formula & space group & functional & cell volume per atom [A^3/atom] & expt. \\
\hline
FePt & C2/m & PBEsol & 13.5 & FePt (P4/mmm): volume 13.70 Å³/atom (diffraction) \\